Calculated properties

We ran r2SCAN+rVV10 on Ag1 Cr1 Te2 (R3m) (+3% biaxial strain in the (0001) plane, other dimensions held) and found that its magnetic moment is 0.75 μ_B/atom.
When In1 O7 Si2 Y1 (C2) is calculated with DFT (PBE), the mean atomic volume is 12.8 Å3/atom.
We ran DFT (PBEsol) on VS (vanadium monosulfide) (Cmcm) (on the lattice of VSe) and found that its average nearest-neighbor distance is 2.529 Å and its average S-site bond length (6 nearest neighbors) is 2.562 Å.
When As1 B1 In2 P2 (I-4m2) is calculated with MACE-MPA-0 (machine-learned potential), the mean atomic volume is 21.7 Å3/atom.
When ZrGeO<sub>4</sub> (zirconium germanate) (Cmmm) is calculated with SevenNet-0 (machine-learned potential), the mean atomic volume is 11.5 Å3/atom. In experiments on ZrGeO4 (I41/a), the volume is 10.41 Å³/atom (diffraction).
When a 2D slab of Hf1 Se4 Zr1 (+3% uniaxial strain along a shortest lattice vector) is calculated with DFT-LDA, the electron band mass is 0.29 m0.
When Fe3 Na3 O8 Ti1 (P2/m) is calculated with DFT (r2SCAN), the largest atomic spin magnetic moment is 4.110 Bohr magnetons.
When Ca1 Mg2 Sb2 (P-3m1) (on the lattice of CaMg2Bi2) is calculated with SevenNet-l3i5+D3(BJ) (machine-learned potential), the incompressibility is 34 GPa.
We ran PET-OMat-S (machine-learned potential) on WC-type niobium nitride (at 4 GPa) and found that its lowest q = 0 optical phonon frequency ν<sub>opt</sub> (minus sign if imaginary) is 531.6 cm-1.
When MgTiO3 (P4mm) is calculated with PBE+D3(BJ) (remark: doubtful), the electron band mass is 1.01 m0.
We ran DFT (PBE) on Li2VNbO6 (R3) (remark: doubtful) and found that its electron band mass is 2.18 m0.
When CaB<sub>6</sub> (calcium hexaboride) (Pm-3m) (+2.4% biaxial strain in the (110) plane) is calculated with hybrid DFT (HSE06) (remark: doubtful: the step to a band edge, which was taken from another method's bands, may not hold here), the calculated band gap is 0.53 eV. Experiment gives unstrained CaB6 (cubic hexaboride, Pm-3m) a band gap of 1.15 eV (single crystal, ARPES combined with RIXS and x-ray absorption).
We ran RPBE on FeNiGe2O6 (R-3) (remark: not the ground state) and found that its magnetic moment is 0.60 μ_B/atom.
We ran PET-OMat-S (machine-learned potential) on PdNiGeSi (Pm) (+4.5% biaxial strain in the (001) plane) and found that its strain energy E<sub>s</sub> is 29.00 meV per atom and its average in-plane normal stress (+ tensile, − compressive) is 6.636 GPa.
We ran DFT (PBE) on Hf1 Nb3 Si4 (Pm) and found that its DOS near E<sub>F</sub> (about ±0.2 eV) is 0.527 states/eV per atom.
We ran SevenNet-0 (machine-learned potential) on Hg1 La1 Ni1 Si1 (Cmmm) and found that its mean atomic volume is 21.0 Å3/atom.
When alpha-cristobalite silica (P4<sub>1</sub>2<sub>1</sub>2) is calculated with DFT (PBE), the total energy with respect to the P6322 structure is -2.64 meV per atom.
When Ba1 O6 Pb1 Zr2 (Pmm2) (+0.5% uniaxial strain along [010]) is calculated with DFT (PBEsol), the lattice parameter a is 4.163 Å, the lattice parameter b is 8.367 Å, the unit-cell parameter c is 4.195 Å, the crystal density is 7.080 g/cm3, the average nearest-neighbor distance is 2.182 Å and the shortest Ba–neighbor distance in the first coordination shell is 2.871 Å.
We ran DFT (r2SCAN) on K1 O6 Sc1 Ti2 (Amm2) (on the lattice of KScZr2O6) and found that its electron band mass is 2.59 m0.
We ran DFT (PBE) on C1 V4 (Pm-3m) and found that its ΔE<sub>f</sub> is -0.13 eV/atom.
When Ag2YPS4 (C2/m) is calculated with PET-OMAD-S (machine-learned potential), the isotropic shear modulus μ (Hill approximation) is 23.27 GPa, the Young's modulus E in the Hill approximation is 63.42 GPa, the Poisson's ratio (Hill) is 0.362, the longitudinal sound velocity v<sub>l</sub> (polycrystalline) is 4.549 km s⁻¹, the transverse sound velocity v<sub>t</sub> of the polycrystalline aggregate is 2.113 km s⁻¹ and the θ<sub>D</sub> from elastic constants is 268.0 K.
We ran LAK on K4Cl3Br (Pmmm) (+1.2% biaxial strain in the (010) plane) and found that its calculated band gap is 5.76 eV.
We ran DFT-LDA on antiperovskite CdCNi<sub>3</sub> (Pm-3m) and found that its mean atomic volume is 10.8 Å3/atom.
When Mn2Fe2Co10NiPd (I4/mmm) (-1% biaxial strain in the (001) plane) is calculated with DFT (PBEsol), the magnetic moment is 1.31 μ_B/atom.